Calculated properties

GaAl4As2Sb3 [I-4m2], Zn atom occupying a Ga lattice site (Zn_{Ga}), 1 of 5 replaced; PBEsol; energy of substitution: 0.6 eV
tungsten nickel silicide WNiSi [Pnma], (001)-oriented surface, 3.5 Å thick; BEEF-vdW; electronic DOS in a window of about ±0.2 eV centered on the Fermi energy: 0.734 states/eV per atom
indium gallium aluminum nitride In2Ga2Al3N7 [Cm], Mg atom occupying an Al lattice site (Mg_{Al}) (site 3 of 3), 1 of 6 replaced; r²SCAN+D3(BJ)-ATM; energy of substitution: 3.1 eV
calcium silver selenide CaAg2Se2 [P-3m1], (11-20)-oriented surface, 4.3 Å thick; r²SCAN+D4 (remark: doubtful: it includes the strain energy of another functional's geometry); γ_surf: 0.6 J/m²
Ba2TiSnO6 [Fm-3m]; PBEsol; volume per atom: 13 Å³/atom
hafnium tantalum germanide Hf3Ta2Ge3 [P6_3/mcm], Pb atom occupying a Ge lattice site (Pb_{Ge}), 1 of 12 replaced; HSE06; electronic DOS in a window of about ±0.4 eV centered on the Fermi energy: 0.412 states/eV per atom
hafnium iodide HfI4 [P-1], neutral Hf monovacancy (V_{Hf}), periodic cell with 30 atoms; HSE06+D3(BJ); calculated largest spacing between adjacent energy levels near the Fermi level: 1.147 eV; calculated E_LUMO − E_HOMO: 1.147 eV
intermetallic TiCo3 [P6_3/mmc], (10-10)-oriented surface, 10.9 Å thick; PBEsol; electronic DOS in a window of about ±0.2 eV centered on the Fermi energy: 1.200 states/eV per atom; electron spin polarization in an energy window around EF: -58.47 %; highest spin magnetic moment among all atomic sites: 1.389 μ_B
strontium yttrium gold selenide SrYAuSe3 [P2_1/m], (010)-oriented surface, 4.1 Å thick; HSE12; calculated VBM–CBM gap: 2.5 eV
Ta2AlC MAX phase, (10-10)-oriented surface, 13.3 Å thick; HSEsol+SOC (remark: doubtful: it includes the strain energy of another functional's geometry); γ_surf: 3.4 J/m²
intermetallic Y5Cu4Al [P4/mmm], (101)-oriented surface, 10.1 Å thick; SG4; work function: 3.4 eV
strontium scandium oxide SrSc2O4 [Cmcm]; PBEsol; ΔEf: -3.4 eV/atom
intermetallic BaPtGa3 [I4mm], (100)-oriented surface, 8.9 Å thick; PBEsol; calculated VBM–CBM gap: 0.0 eV
lutetium platinum phosphide LuPtP [P-6m2]; PBEsol; electronic DOS in a window of about ±0.2 eV centered on the Fermi energy: 0.363 states/eV per atom; average Fermi velocity: 5.995 10⁵ m/s
GaAl3B2P6 [C2], C substituting for P (next to 2 Al and 2 B), 1 in 18; HSE06 (remark: doubtful: it includes the strain energy of another functional's geometry); energy of substitution: 2.9 eV
magnesium manganese oxide MgMn2O8 [P-3m1], ultrathin sheet, 3-layer-thick film; r²SCAN+D3(BJ); electron affinity: 6.8 eV
intermetallic PtAu2 [P-3m1]; r²SCAN; lattice parameter along the a axis: 2.851 Å; c-axis lattice parameter: 7.121 Å; volumetric mass density: 19.51 g/cm³; nearest-neighbor distance averaged over all atoms: 2.851 Å; minimum interatomic distance: 2.851 Å
Ga4TeSeS2, ultrathin sheet; PBEsol; electron effective mass m*: 0.21 m_e
intermetallic Pd2Au3In [Fddd], neutral In monovacancy (V_{In}), 36-atom host supercell, chemical potentials taken from the elemental phases; GAM (remark: doubtful: it includes the strain energy of another functional's geometry); E_f: 1.9 eV
Ca2NBr [R-3m], neutral Ca monovacancy (V_{Ca}), periodic cell with 28 atoms; r²SCAN; M_tot per cell: 2.001 μ_B
intermetallic Mg2NbPd3 [P4/mmm]; PET-MAD-S 1.6 (machine-learned potential); elastic stiffness constant C44: 73.93 GPa; ν (Hill average): 0.320; aggregate compressional wave velocity VP: 4.600 km/s; transverse wave speed cT in a polycrystalline solid: 2.365 km/s; Debye temperature ΘD from the average sound velocity: 313.9 K
MgCu2SiS4 [Pmn2_1], Ca atom occupying a Mg lattice site (Ca_{Mg}), 1 of 4 replaced; r²SCAN; lattice parameter along the a axis: 7.704 Å; lattice parameter b: 6.382 Å; c-axis lattice parameter: 6.170 Å; mean dopant–neighbour distance over the 4 closest atoms: 2.691 Å; lattice volume change on a per-atom basis: 1.745 %
silver aluminum fluoride Ag2AlF5, thin (010)-oriented layer, ≈14-Å-thick layer, indices in the ordered crystal's lattice basis; PBEsol+D3; electron affinity: 5.9 eV
ZrSe2 [Pca21], (100) surface, 6.7 Å film; r²SCAN; E_vac − E_VBM: 4.5 eV [experiment: ZrSe2 (P-3m1): ionisation energy = 6.12 eV (single crystal, (001) face, photoemission)]